{"compound": "CaThIBr5", "space_group": "P1", "method": "r2SCAN+D3(BJ)", "mean atomic volume [Å^3/atom]": 37.4}
{"compound": "Sr2LaTaSe6", "space_group": "R-3", "method": "DFT (PBEsol)", "bulk modulus K [GPa]": 52}
{"compound": "MoC (molybdenum monocarbide)", "space_group": "Cmcm", "system": "at 8 GPa", "method": "HSE12", "theoretical band gap Eg [eV]": 0.00, "experimental value": "MoC (NaCl type, Fm-3m) at ambient pressure: band gap = 0 eV (a metal, no gap)"}
{"compound": "RbAuH2I4", "space_group": "I222", "method": "r2SCAN meta-GGA", "frequency of the lowest Γ-point optical mode (negative values denote imaginary frequencies) [cm-1]": -42.39, "⟨ε∞⟩": 4.144, "orientationally averaged refractive index in the long-wavelength limit": 2.036}
{"compound": "LaCoAl5", "space_group": "P4/mmm", "system": "at 3 GPa", "method": "N12-SX", "theoretical band gap Eg [eV]": 0.00}
{"compound": "Ta2Fe", "space_group": "P-3m1", "system": "at 2.5 GPa", "method": "HSEsol", "frequency of the lowest Γ-point optical mode (negative values denote imaginary frequencies) [cm-1]": 144.4}
{"compound": "AlB2-type ScB2", "space_group": "P6/mmm", "system": "+1.5% uniaxial strain along [0001]", "method": "SevenNet-0 (machine-learned potential)", "mean atomic volume [Å^3/atom]": 10.2, "experimental value": "unstrained ScB2 (P6/mmm): volume = 10.08 Å³/atom (diffraction)"}
{"compound": "W2SiGe", "space_group": "Cmmm", "method": "r2SCAN meta-GGA", "ΔHf [eV/atom]": 0.41}
{"compound": "Hf3Si5C8", "space_group": "P3m1", "method": "DFT (PBEsol)", "remark": "doubtful", "⟨ε∞⟩": 12.13, "orientationally averaged refractive index in the long-wavelength limit": 3.483}
{"compound": "ordered Ba0.75Sr0.25C2", "space_group": "C2", "method": "HSE06 hybrid DFT", "unit-cell edge length a [angstrom]": 15.48, "unit-cell parameter b [angstrom]": 4.631, "cell length c [angstrom]": 7.525, "density [g/cc]": 3.695, "avg. NN distance rNN [angstrom]": 1.798, "angle β between the conventional lattice vectors a and c [deg]": 96.92}
{"compound": "MgHfIrZn", "space_group": "F-43m", "method": "PET-OMAD-S (machine-learned potential)", "mean atomic volume [Å^3/atom]": 16.2}
{"compound": "LaIr2B2N", "space_group": "I4/mmm", "system": "-0.8% uniaxial strain along [001]", "method": "DFT (PBEsol)", "mean atomic volume [Å^3/atom]": 12.5}
{"compound": "LaGaAl", "space_group": "P6_3/mmc", "method": "DFT (PBEsol)", "elastic stiffness coefficient c33 [GPa]": 88.42, "elastic stiffness coefficient c44 [GPa]": 57.70, "direction-averaged Drude plasma frequency [eV]": 3.766, "basal-plane Drude plasma energy ħω_p [eV]": 4.070, "ωp ∥ c [eV]": 3.067, "orientation-averaged ρλ product [10⁻¹⁶ Ω m²]": 17.26}
{"compound": "K2CuIrH6", "space_group": "P-3m1", "method": "mBJ", "electron effective mass [m_e]": 0.90}
{"compound": "Hg2MgZn3S6", "space_group": "Cm", "method": "RS-DDH", "theoretical band gap Eg [eV]": 2.03}
{"compound": "Hg3Al3S3IBr2", "space_group": "P31m", "method": "optB88-vdW", "directional harmonic mean hole mass ⟨1/mh*⟩⁻¹ [m_e]": 0.592, "GH [GPa]": 11.05, "isotropic Young's modulus in the Voigt–Reuss–Hill (VRH) scheme [GPa]": 28.29, "frequency of the highest optical mode at Γ in the computed cell [cm-1]": 484.3, "Poisson's ratio (Hill)": 0.280}
{"compound": "MgYAu2Cd2", "space_group": "P-3m1", "method": "PET-MAD-S 1.6 (machine-learned potential)", "frequency of the lowest Γ-point optical mode (negative values denote imaginary frequencies) [cm-1]": 44.08}
{"compound": "Nb8Ag3Pd", "space_group": "C2/m", "method": "MACE-MPA-0 (machine-learned potential)", "ΔHf [eV/atom]": -0.01}
{"compound": "Au6TeO6", "space_group": "R-3", "method": "r2SCAN meta-GGA", "mean atomic volume [Å^3/atom]": 15.4}
{"compound": "CaNi4SiP2", "space_group": "P4/mmm", "method": "HSE06 hybrid DFT", "bulk modulus K [GPa]": 150}
{"compound": "Lu2NiZnSi2", "space_group": "Pmm2", "method": "DFT (PBEsol)", "remark": "doubtful: it relaxed to a cell whose proportions differ from the given one's by over 8%", "ΔHf [eV/atom]": -0.72}
{"compound": "LiRhAl2", "space_group": "Fm-3m", "method": "DFT-LDA", "mean atomic volume [Å^3/atom]": 13.1, "experimental value": "volume = 13.35 Å³/atom (diffraction)"}
{"compound": "Bi2ScO4F", "space_group": "C2/m", "method": "DFT (PBEsol)", "remark": "doubtful", "directional harmonic mean hole mass ⟨1/mh*⟩⁻¹ [m_e]": 0.956}
{"compound": "YAgSeS", "space_group": "P3m1", "system": "+0.5% biaxial strain in the (0001) plane", "method": "MS-B86bl", "mean atomic volume [Å^3/atom]": 25.2}